Computed values

| compound | space group | system | measured | method | result |
|---|---|---|---|---|---|
| rhombohedral MgAl2Te4 | R-3m, rhombohedral | - | - | r2SCAN+rVV10 | mass density 4.53 g/cm^3; decomposition energy ΔEd (compound minus competing phases) 31 meV per atom; atomization energy per atom 3.42 eV per atom |
| tetragonal AcOsSi | P4/nmm, tetragonal | (001) slab | - | DFT (r2SCAN) | surface energy σ 0.37 J m-2 |
| tetragonal cesium tetrabromopalladate(II) (Cs2PdBr4) | P4/mmm, tetragonal | - | - | r2SCAN+rVV10 | formation energy -1.36 eV per atom |
| cubic BaAl2 | Fd-3m, cubic | (111) slab, another cut | - | DFT (r2SCAN) | surface energy σ 0.62 J m-2 |
| orthorhombic K2MgO2 | Ibam, orthorhombic | - | - | DFT (r2SCAN) | average volume per atom 16.8 Å3/atom |
| FeAsP3 | P21 | - | - | hybrid DFT (HSE06) | theoretical E_gap 1.17 eV |
| layered cesium antimony iodide | - | - | volume 46.04 Å³/atom (diffraction) | r2SCAN+rVV10 | average volume per atom 45.1 Å3/atom |
| defect chalcopyrite HgIn2Te4 | - | - | volume 33.81 Å³/atom (diffraction) | r2SCAN+rVV10 | average volume per atom 35.1 Å3/atom |
| double perovskite strontium aluminum niobate | - | gap: HSE06, wavelength: 589, thickness: 500 | - | DFT (r2SCAN) | theoretical Kane energy parameter of the lowest vertical band-to-band transition 0.00 eV |
| orthorhombic La2PdO2Se2 | Immm, orthorhombic | - | - | optB86b-vdW | mass density 6.66 g/cm^3 |
| trigonal MgTiW3N6 | P-31m, trigonal | - | - | hybrid DFT (HSE06) | theoretical E_gap 0.00 eV |
| Mg2(O₂C–C≡C–CO₂)₂(dabco) | - | - | - | PBE-D4 | −ΔE_ads(NF3) 16.6 kJ/mol; mass density 0.752 g/cm^3; largest included sphere Di 6.91 Å; pore limiting diameter 5.7 Å |
| Ca2YAcNi8 | R3m | - | - | DFT (r2SCAN) | magnetic moment 0.05 μ_B/atom |
| STF-type SiO2 (340 K, 6 bar) | - | Cl2 alone | - | r2SCAN-D4 | Qst 31.3 kJ/mol |
| CaPaGe3 | Immm | (001) surface | - | DFT (r2SCAN) | WF 2.15 eV |
| orthorhombic lithium aluminum selenide (LiAlSe2) | Pna2_1, orthorhombic | - | - | DD-RSH-CAM with spin-orbit coupling | theoretical Eg^dir − Eg (DD-RSH-CAM) 0.00 eV |